First-principles data

crystal & space group & system & method & remark & result & experiment \\
\hline
10H-ZnS & P63mc & -2.4% biaxial strain in the (0001) plane, other dimensions held & HSE06 & - & calculated direct band gap 3.571 eV & unstrained ZnS (zinc blende, F-43m): band gap = 3.68 eV (direct, bulk) \\
TiRh2Al3 & Pm & - & PET-MAD-S 1.6 (machine-learned potential) & without LO-TO splitting & top zone-centre optical mode 413 cm-1 & - \\
rock-salt PbTe & Fm-3m & +1.2% uniaxial deformation along [111] & DD-RSH-CAM & - & calculated direct band gap 1.036 eV & unstrained PbTe (rocksalt, Fm-3m): smallest direct gap = 0.32 eV (300 K, direct) \\
CuNiSn4 & P4/mmm & - & PBEsol & without LO-TO splitting & top zone-centre optical mode 173 cm-1 & - \\
rhombohedral perovskite CuLaO3 & - & -1.2% uniaxial deformation along [11-20] & HSE06 & doubtful: the cells may differ in a second way, such as a distortion that only some of them made, so their differences needn't come from the stated change & V/N 11.7 Å³/atom & unstrained CuLaO3 (R-3c): volume = 11.54 Å³/atom (diffraction) \\
HfZr3S2Se4Te2 & Cm & - & rVV10 & - & enthalpy of formation -1.27 eV atom⁻¹ & - \\
InIr2SiSr2 & P4mm & - & r²SCAN & - & enthalpy of formation -0.61 eV atom⁻¹ & - \\
Ga6SSe5 & P3m1 & at 3 GPa & rVV10 & without LO-TO splitting & top zone-centre optical mode 320 cm-1 & - \\
GeTe4Ti & P21212 & - & r²SCAN & - & density 6.088 g cm⁻³; mean nearest-neighbour (NN) spacing 2.751 Å; lattice parameter along the a axis 5.867 Å; b 7.418 Å; cell parameter along the c axis 7.909 Å; average nearest-neighbor distance around Ge (CN = 6) 2.941 Å & - \\
HgMgSeTe3Zn2 & Pm & - & HSE06 & - & Γ-point frequency of the computational cell's topmost phonon branch 279.4 cm-1; ΔE_mix vs. Amm2 HgZn3SeTe3 and Amm2 HgMg3SeTe3 14.43 meV atom⁻¹ & - \\
HfInSc & P4/nmm & - & HSE06 & - & calculated E_gap 0.00 eV & - \\
AuInNi2Sn2 & P-4m2 & with the lattice vectors of Cu2InAuSn2 & BLYP & - & DOS near EF (about ±0.2 eV) 0.688 states/eV per atom & - \\
Ag2LiNbS3Se & Cm & - & PBE0 & - & calculated E_gap 3.08 eV & - \\
4H-CSi & P63mc & - & PBEsol & without LO-TO splitting & top zone-centre optical mode 908 cm-1 & CSi (3C (zinc blende), F-43m): highest zone-centre phonon = 797.5 cm⁻¹ (292 K, FTIR reflectance) \\
AgCoInPd & Pmmm & - & PBEsol & doubtful: it relaxed to a cell whose proportions differ from the given one's by over 8% & ν (Hill average) 0.355; longitudinal wave velocity of the polycrystalline aggregate 4.457 km/s; S-wave velocity of the polycrystalline material 2.115 km/s; Debye temperature from elastic constants 285.5 K & - \\
CoLa3Sn & Pm-3m & (111) in-plane biaxial strain of -1.6% & OFR2 & - & DOS near EF (about ±0.2 eV) 0.711 states/eV per atom; E(ε) − E(0) 5.879 meV atom⁻¹; avg. in-plane stress (+ = tension) -1.955 GPa & - \\
HO2PbV & P4/mmm & - & r2SCAN+rVV10 & not the ground state & magnetization M 0.40 μ_B/atom & - \\
Ruddlesden–Popper Sr3Ti2O7 & I4/mmm & - & HSE06 & - & enthalpy of formation -3.26 eV atom⁻¹ & - \\
La3S6Y & P3m1 & - & r²SCAN & - & CBM effective mass 0.84 mₑ & - \\
GeSi7 & P-4m2 & - & SCAN & - & calculated E_gap 0.77 eV & - \\
CuSr & R-3m & -3% uniaxial deformation along [0001] & HSE06 & - & calculated E_gap 0.00 eV & - \\
Zn5S2Te3 & I-4m2 & - & PBEsol & without LO-TO splitting & top zone-centre optical mode 282 cm-1 & - \\
Sc3NiCu2 & Cmmm & +1.5% biaxial strain in the (001) plane & HSE06 & - & V/N 17.1 Å³/atom & - \\
AlBaHSn & P3m1 & - & HSE06 & - & calculated E_gap 1.10 eV & - \\
AuLaSSrTe2 & Cmcm & - & r²SCAN & - & longest Au–X distance (X = first-shell neighbor) 2.766 Å & - \\
AlInTe2 & P4/mmm & - & PBEsol+D3(BJ) & - & DOS near EF (about ±0.4 eV) 0.376 states/eV per atom; ΔE_mix vs. Fm-3m InTe and Fm-3m AlTe 39.36 meV atom⁻¹ & - \\
C2GeSc6Si & Fm-3m & (001) in-plane biaxial strain of -1.6% & r²SCAN & - & lowest zone-center optical phonon frequency (negative if imaginary) 75.72 cm-1 & - \\
InS3Y & R3c & - & SevenNet-0 (machine-learned potential) & - & GH 17.94 GPa; E_VRH 49.55 GPa; elastic modulus C11 98.37 GPa; elastic modulus C12 63.45 GPa; elastic modulus C13 53.58 GPa; elastic modulus C33 90.33 GPa & - \\
Cu2NbRu & P4/mmm & with the lattice vectors of NbRuIr2 & r²SCAN & - & DOS near EF (about ±0.2 eV) 0.669 states/eV per atom; average vF 3.569 10⁵ m/s; Drude ħω_p (rms average over x, y and z) 4.443 eV; Drude plasma frequency for light polarized in the basal plane 4.966 eV; free-carrier plasma energy in the c direction 3.147 eV; ρ × λ (directional average) 11.13 10⁻¹⁶ Ω m² & - \\
chalcopyrite AlAs2Ga & - & - & PBEsol & - & calculated direct band gap 1.181 eV & - \\
In4SSb4Zn & R3m & - & rev-vdW-DF2 & - & enthalpy of formation -0.15 eV atom⁻¹ & - \\
Fe2MgO3 & C2/m & at 3 GPa & r2SCAN+rVV10 & not the ground state & V/N 9.4 Å³/atom & - \\